GW (G0W0@PBE) predicts that B2NP (P-4m2) (-1.5% biaxial strain in the (001) plane) has a calculated band gap of 1.95 eV. DFT (PBE) gives SrZn5 (P6/mmm) (on the lattice of LaZn5) a density of states within about 0.2 eV of the Fermi level of 0.357 states/eV per atom. r2SCAN meta-GGA predicts that AlBaGeH (P3m1) (+2% biaxial strain in the (0001) plane) has an electron effective mass of 0.41 m_e. DFT (PBEsol) predicts that rocksalt CNb (Fm-3m) has a density of 7.909 g/cm³, a mean distance to the nearest neighbour of 2.225 Å, a lattice constant a of 4.450 Å and a mean distance from the Nb site to its 6 nearest neighbours of 2.225 Å. As measured, CNb (Fm-3m) has a density of 7.8 g/cm³ (face-centred cubic) and a = 4.47 Å (fcc, 298 K). DFT (PBE) gives layered CoLiO2 a calculated band gap of 1.02 eV. PET-OMAD-S (machine-learned potential) predicts that AlGaP2 (P3m1) has a volume of 20.3 Å³/atom. HSE06 hybrid DFT gives FeSSe (P2/m) (1 + 1 superlattice) a calculated band gap of 1.36 eV. r2SCAN meta-GGA gives AuMgSn (P63mc) a resistivity times mean free path, ρλ (along c) of 15.56 10⁻¹⁶ Ω m². DFT (PBEsol) gives rocksalt MgS (+2% biaxial strain in the (001) plane, other dimensions held) a mean distance to the nearest neighbour of 2.589 Å, a shortest distance from Mg to its first shell of neighbours of 2.589 Å and a longest distance from Mg to its first shell of neighbours of 2.641 Å. rigid-ion Morse (force field) gives rutile GeO2 (P42/mnm) (-1.2% biaxial strain in the (001) plane) a volume of 9.3 Å³/atom. Measurements on unstrained GeO2 (P42/mnm) find a volume of 9.22 Å³/atom (diffraction). DFT (PBEsol) gives ClF3Rb4 (Pm-3m) an electron effective mass of 0.47 m_e. r2SCAN meta-GGA predicts that NiGa (Pm-3m) (on the lattice of RuGa) has a transverse speed of sound in a polycrystal of 1.867 km/s and an elastic Debye temperature of 263.1 K. DFT (PBEsol) predicts that Hf2NbC2N (I4mm) (remark: without LO-TO splitting) has a highest zone-center phonon of 624 cm-1. DFT (PBEsol) gives Na (C2/m) a shortest distance from Na to another atom of 3.683 Å. PET-OMat-S (machine-learned potential) gives CsCl-type AlRu (-0.75% biaxial strain in the (111) plane) an energy relative to the unstrained cell of 1.915 meV/atom and a mean in-plane stress, positive in tension of -3.071 GPa. DFT (PBEsol) gives AlGaSb2 (P-4m2) (+1.5% biaxial strain in the (001) plane) a volume of 29.4 Å³/atom. DFT (PBEsol) gives IrRu (P4/mmm) (on the lattice of NbIr) a density of states within about 0.2 eV of the Fermi level of 1.141 states/eV per atom, a shear modulus (Hill average) of 157.6 GPa, a Young's modulus (Hill average) of 365.8 GPa, an elastic constant C11 of 369.0 GPa, an elastic constant C12 of 44.17 GPa and an elastic constant C13 of 103.0 GPa. DFT (PBEsol) gives A15 Nb3Ga (Pm-3n) a density of 8.633 g/cm³, a mean distance to the nearest neighbour of 2.634 Å, a lattice constant a of 5.118 Å and a mean distance from Ga to its 12 nearest neighbours of 2.861 Å. In the lab, it shows a = 5.172 Å (A15). DFT (PBEsol) predicts that F6NaRhTl2 (Fm-3m) has an electron effective mass of 0.84 m_e. DFT (PBE) predicts that Mo3N4Nb (P-6m2) has a density of states within about 0.2 eV of the Fermi level of 0.341 states/eV per atom. DFT (PBEsol) predicts that N2NbRu (P-6m2) has a resistivity times mean free path, ρλ (in the basal plane) of 9.101 10⁻¹⁶ Ω m² and a resistivity times mean free path, ρλ (along c) of 7.103 10⁻¹⁶ Ω m². DFT (PBEsol) predicts that rocksalt LaTe has a density of states within about 0.2 eV of the Fermi level of 0.679 states/eV per atom, a mean Fermi velocity of 6.550 10⁵ m/s, a shear modulus (Hill average) of 23.19 GPa, a Young's modulus (Hill average) of 61.90 GPa, an elastic constant C11 of 161.3 GPa and an elastic constant C12 of 12.97 GPa. DFT-LDA predicts that cristobalite-like GeSe2 (I-42d) (remark: doubtful: it relaxed to a cell whose proportions differ from the given one's by over 8%) has an electron effective mass of 0.42 m_e. PET-OMat-S (machine-learned potential) predicts that Ta3TiC4 (P4/mmm) has a volume of 11.0 Å³/atom. DFT (PBEsol) predicts that SiGe (P-3m1) (+1% biaxial strain in the (0001) plane) has an elastic constant C44 of 42.37 GPa, an energy relative to the unstrained cell of 2.446 meV/atom, a mean in-plane stress, positive in tension of 1.838 GPa, a Poisson's ratio (Hill average) of 0.220, a longitudinal speed of sound in a polycrystal of 6.109 km/s and a transverse speed of sound in a polycrystal of 3.662 km/s. DFT (PBEsol) predicts that CNbTa (P3m1) (remark: without LO-TO splitting) has a highest zone-center phonon of 650 cm-1. RPBE predicts that W3Mo (P42/mmc) has a density of states within about 0.2 eV of the Fermi level of 0.410 states/eV per atom. DFT (PBEsol) predicts that AlInN2 (P3m1) has a volume of 12.9 Å³/atom. DFT-LDA gives In3La (Pm-3m) (remark: doubtful) a density of states within about 0.2 eV of the Fermi level of 0.562 states/eV per atom and a mean Fermi velocity of 4.732 10⁵ m/s. DFT (PBE) predicts that PbFCl-type CaClF has a calculated smallest direct gap of 5.678 eV. LAK predicts that rocksalt SSr (Fm-3m) (+0.5% uniaxial strain along [001]) has a volume of 28.1 Å³/atom. As measured, unstrained SSr (Fm-3m) has a volume of 27.14 Å³/atom (diffraction). DFT (PBEsol) gives AlInSe4Zn (I-4) a static dielectric constant of 10.5.